{"formula": "FePb4Sb6S14", "sg": "P21/c", "xc": "r²SCAN", "volume [Å3/atom]": 25, "observed": "volume = 24.27 Å³/atom (296 K, diffraction)"}
{"formula": "beta-triniobium octabromide", "xc": "rVV10", "total magnetic moment per atom [Bohr magnetons per atom]": 0.0}
{"formula": "brunogeierite (iron orthogermanate)", "xc": "r²SCAN", "lattice parameter a [Å]": 8.383, "observed": "a = 8.409 Å (spinel, natural brunogeierite)"}
{"formula": "β-ruthenium tetraphosphide", "xc": "HSE", "b-axis lattice constant [Å]": 7.138, "c [Å]": 7.503, "β [°]": 90.38, "lattice angle γ [°]": 100.39, "observed": "b = 7.145 Å (diffraction, on the paper's own axes)"}